| Crystal | Symmetry | System | Theory | Result | observed |
|---|---|---|---|---|---|
| Ag12Zn3Ga | P4/mmm | Zn_{Ag}^{0} (site 1 of 5), 32-atom cell | GAM | electronic DOS in a window of about ±0.4 eV centered on the Fermi energy 0.301 states/eV per atom | - |
| KAgSe | P4/nmm | - | DFT (LDA) | V/N 24 A^3/atom | volume 25.84 Å³/atom (diffraction) |
| Y6Ni6Al2Ga | Immm | - | PET-OMat-S (machine-learned potential) | E_f -0.6 eV atom⁻¹ | - |
| Sc2PtNiZn4 | Amm2 | - | HISS | theoretical band gap 0.0 eV | - |